Simulation summary

When yttrium monoarsenide in #139 is calculated with SevenNet-l3i5 (machine-learned potential), the cell volume per atom is 24.9 Å³ per atom. Measurements on YAs (Fm-3m) find a volume of 24.21 Å³/atom (diffraction).
We ran revPBE on the (11-20) face of silver indium ditelluride in #160 (4.4 Å film) and found that its conduction band minimum below the vacuum level is 3.62 eV.
We ran PBEsol on a neutral vacancy on the nitrogen sublattice (V_{N}) (site 1 of 3) in Hf4N3 in #160 (28-atom cell) and found that its DOS within ~0.4 eV of EF is 0.447 states/eV per atom.
We ran PBE+D3(BJ) on RbO in #71 and found that its cell volume per atom is 22.3 Å³ per atom.